First-principles data

As measured, Fe3Ge (Fm-3m) has a saturation moment per atom of 1.323 μB (saturation magnetisation). With MS2, we obtain for Fe3Ge (Fm-3m) (remark: doubtful: the cells may be in different spin or electronic states, so their differences needn't come from the stated change) a total magnetic moment per atom of 1.47 μB per atom.
Calculations on the (100) surface of orthorhombic PtSnS (Pca2<sub>1</sub>, No. 29) (6.1 Å thin film) with DFT (PBEsol) yield a surface energy σ of 0.74 J m-2.
With hybrid DFT (HSE06), we obtain for the (10-10) surface of trigonal Co<sub>2</sub>Ga<sub>2</sub>Ge (P-3m1, No. 164) (10.2 Å thin film) an E<sub>vac</sub> − E<sub>F</sub> of 4.57 eV.
Calculations on a neutral Pt monovacancy (VPt) (site 6 of 7) in orthorhombic Pt<sub>13</sub>Ni<sub>3</sub> (Amm2, No. 38) (32-atom simulation cell) with DFT (r2SCAN) yield an average DOS within approximately ±0.4 eV of the Fermi level of 1.068 states/eV per atom, a spin polarisation in the vicinity of the Fermi level of -27.52 %, a net spin magnetic moment per cell of 14.81 μ_B and a maximum spin magnetic moment on a single atom of 1.185 μ_B.